Ce2NiB10 (Pbam): calculated and measured properties

Volume
- calculated, DFT-r2SCAN: 10.02 Å³/atom
- expt.: 10.28 Å³/atom (diffraction)